Calculated properties

In3PSb2 (I-4m2), +1% biaxial strain in the (001) plane by PET-MAD-S 1.6 (machine-learned potential) -> volume 31.9 Å³ per atom
MgSiO3 (magnesium metasilicate) (C2/m, no. 12), biaxial ε∥ = -3%, (100) plane by DFT-LDA -> lowest optical phonon at the zone centre (negative if imaginary) 143.0 cm⁻¹
SrBiO2I (Cmcm, no. 63), under uniaxial strain of -1.5% in the [100] direction by GGA-PBEsol -> lattice constant a 5.762 Å, lattice constant b 13.49 Å, lattice constant c 5.748 Å, density 6.772 g/cm³, mean distance to the nearest neighbour 2.527 Å, shortest distance from Sr to its first shell of neighbours 2.457 Å [lab value: SrBiO2I (Cmcm): a = 5.872, b = 13.534, c = 5.736 Å (diffraction, on the paper's own axes)]
MoReS4, 2D sheet by RPBE -> work function 4.38 eV